First-principles data

cubic Zr3Al2O (P4_132, no. 213), (310) face / DFT (r2SCAN) / workfunction: 3.71 eV
monoclinic BiScO4 (P2/c, no. 13) / G0W0@r2SCAN (with r2SCAN's spin-orbit coupling added) / calculated difference between the direct and fundamental band gaps (G0W0+SOC): 0.05 eV
brookite (titanium dioxide) / DFT (r2SCAN) / atomic volume: 10.7 Å3/atom; vs observed: volume 10.72 Å³/atom (diffraction)
hexagonal ZrAgZn (P6_3/mmc, no. 194), (11-20) face / DFT (r2SCAN) / workfunction: 4.51 eV
monoclinic AgGaTeSe (Cc, no. 9) / hybrid DFT (HSE06) / calculated band gap: 1.25 eV
AgCdGaTe3 (Cc) / r2SCAN+rVV10 / rigidity modulus: 16 GPa / E: 42 GPa
orthorhombic InAl4Sb5 (Imm2, no. 44) / phonons at Γ and the response to a field (r2SCAN+rVV10) / static permittivity entered in the AMSET transport calculation: 12.3 / polar phonon effective energy ħω_eff: 31 meV
orthorhombic Fe2CoAl (Immm, no. 71) / Meep, on r2SCAN / polarization extinction ratio (PER) of the wire grid at 193 nm: 26.2 dB / 193 nm transmittance as a wire-grid polarizer: 28 %
rhombohedral Mn3Ge2 (R-3m, no. 166), (01-15) face / DFT (r2SCAN) / surface energy γ: 1.40 J m⁻²
Sr2Ag5Ga5 (Pmmm) / DFT (r2SCAN) / atomic volume: 20.3 Å3/atom
GeSiS4 (I-4) / r2SCAN+rVV10 / magnetic moment: 0.00 Bohr magnetons per atom
ZnSc2S4 thiospinel / a photodiode's simulation (drift-diffusion, with HSE06's gap and AMSET on r2SCAN's bands) / photodetector bandwidth: 17.71 GHz / bandwidth × quantum efficiency: 5.16 GHz / saturation current density J_sat: 4126.1 A/cm² / quantum efficiency η at λ = 470 nm: 29 %
face-centered cubic thorium, spin-orbit: if heavy / the bands' velocities (r2SCAN, with PBEsol's spin-orbit correction) / ωp (r2SCAN + SOC correction, if any): 6.26 eV
orthorhombic TiCu3 (Pmmn, no. 59), (010) face / DFT (r2SCAN) / workfunction: 4.55 eV
trigonal gadolinium titanium tantalate (GdTiTaO6) (P312, no. 149) / hybrid DFT (HSE06) (remark: the magnetic order is undecided) / maximum atomic magnetic moment μ_max: 6.89 μ_B / net magnetization: 0.71 T / energetic preference for ferromagnetism over the lowest-lying alternative ordering: 0.0 meV per magnetic atom
cubic CsGaO2 (Fd-3m, no. 227) / hybrid DFT (HSE06) / atomic volume: 18.7 Å3/atom
orthorhombic Y3InO6 (Pnnm, no. 58), (100) face / DFT (r2SCAN) / ionization potential (IP): 5.70 eV
Ta2Cr3Si (P63/mmc) / DFT (r2SCAN) / E_form: -0.28 eV per atom
CaRh2O4 (Pnma) / DD-RSH-CAM with spin-orbit coupling / calculated band gap: 3.40 eV
tetragonal magnesium germanium arsenide (MgGeAs2) (I-42d, no. 122), temperature: 300, mass of: Mg, mass: 112.4 / Boltzmann equation in r2SCAN+rVV10, with Mg's mass set to 112.4 / directionally averaged κL at 300 K from the r2SCAN phonon BTE with one element's mass altered: 9.95 W/m·K / largest eigenvalue of κ_lat (r2SCAN, phonon BTE, T = 300 K, one element's mass altered): 10.14 W/m·K / r2SCAN BTE phonon thermal conductivity κph in the direction of poorest heat conduction at 300 K, with one element assigned a different mass: 9.86 W/m·K / lattice thermal conductivity anisotropy κ_max/κ_min at 300 K with one element's mass changed (BTE, r2SCAN): 1.03 / r2SCAN BTE isotope-pure κph at T = 300 K, averaged over directions, with one element assigned a different mass: 10.31 W/m·K / mean fractional linewidth ⟨Γ/ω⟩ at T = 300 K from the phonon BTE (r2SCAN, one element assigned a different mass): 0.90 %
rhombohedral magnesium orthotellurate (Mg3TeO6) (R-3, no. 148) / a photodiode's simulation (drift-diffusion, with HSE06's gap and AMSET on r2SCAN's bands) / photodetector bandwidth: 7.58 GHz / bandwidth × quantum efficiency: 7.58 GHz / saturation current density J_sat: 546.8 A/cm² / quantum efficiency η at λ = 193 nm: 100 %
Ga5SnSb3Te (P1) / Boltzmann equation in r2SCAN+rVV10 / proportion of κ_lat due to interband phonon tunnelling at 300 K (r2SCAN with vdW interactions): 0.78 % / ratio of maximum to minimum directional lattice thermal conductivity at 300 K from the Boltzmann transport equation with the r2SCAN functional: 1.08 / worst-direction phonon thermal conductivity kph at 300 K (Boltzmann transport, r2SCAN): 13.21 W/m·K / r2SCAN+vdW average phonon linewidth-to-frequency ratio at 300 K: 0.7 % / orientation-averaged phonon thermal conductivity at 300 K from r²SCAN Boltzmann transport calculations: 13.82 W/m·K
tetragonal TaMo4 (I4/m, no. 87), (341) face / DFT (r2SCAN) / workfunction: 3.98 eV
orthorhombic Fe2B7 (Pbam, no. 55) / r2SCAN+DMFT at 600 K with a fixed double counting / change in resistivity ρ on lowering the assumed scattering rate from Γ to Γ/10: 66 %